First-principles data

| Compound | Symmetry | System | Method | Remark | Result | observed |
|---|---|---|---|---|---|---|
| LiLu4AlS8 | F-43m | - | MACE-MPA-0 (machine-learned potential) | without LO-TO splitting | maximum zone-center phonon frequency (no LO-TO splitting) 336 1/cm | - |
| LiZn5O3F5 | R3m, #160 | - | vdW-DF2 | doubtful | hole effective mass m_h* harmonically averaged over directions 1.436 m₀ | - |
| magnesium zinc oxide (MgZn6O7) | Imm2, #44 | - | PBE+D3(BJ) | doubtful: it includes the strain energy of another functional's geometry | heat of formation -1.60 eV per atom | - |
| W4SSe7 | Pm, #6 | - | PBE+D3(BJ) | - | cell volume per atom 19.6 Å³/atom | - |
| LaGdO3 | P3m1 | - | HSE06 | - | maximum local spin moment 6.847 μB | - |
| SrCo2P2 | I4/mmm | -0.8% uniaxial strain along [001] | CHGNet 0.3.0 (machine-learned potential) | - | cell volume per atom 16.4 Å³/atom | unstrained SrCo2P2 (I4/mmm): volume = 16.71 Å³/atom (diffraction) |
| Pb4S3Se | Pmmm, #47 | -3.6% biaxial strain in the (001) plane | r²SCAN | - | energy difference ΔE with respect to the unstrained lattice 25.35 meV/atom; mean in-plane stress σ_∥ (positive = tensile) -4.312 GPa | - |
| VMnP2S6 | C2, #5 | - | r2SCANh | - | maximum local spin moment 4.385 μB | - |
| Fe5Co3Ni2 intermetallic | P4/mmm, #123 | - | PBEsol | - | heat of formation 0.02 eV per atom | - |
| gadolinium indium oxide (Gd3InO6) | R-3, #148 | - | PBE+U | - | maximum local spin moment 6.840 μB | - |
| indium aluminum gallium oxide (In2AlGaO6) | Cm, #8 | +0.8% biaxial strain in the (001) plane | PBEsol | - | energy difference ΔE with respect to the unstrained lattice 0.432 meV/atom; mean in-plane stress σ_∥ (positive = tensile) 1.111 GPa | - |
| tantalum niobium vanadium oxide (Ta2NbVO10) | Pm, #6 | -1.6% biaxial strain in the (001) plane | PBE | - | cell volume per atom 13.5 Å³/atom | - |